DFT results

Calculations on I substituting for Te (site 1 of 3) in a sheet of Ta2Te3 (1 in 18) with r2SCAN (remark: doubtful) yield a work function Φ of 4.4 eV.
Calculations on α-GeSe in Pnma with rMS-RPBEl yield a calculated widest band gap in the vicinity of the Fermi level of 0.913 eV and a calculated gap between the highest occupied and lowest unoccupied levels of 0.913 eV. Experimentally, it has a band gap of 1.13 eV (single crystal, room-temperature absorption).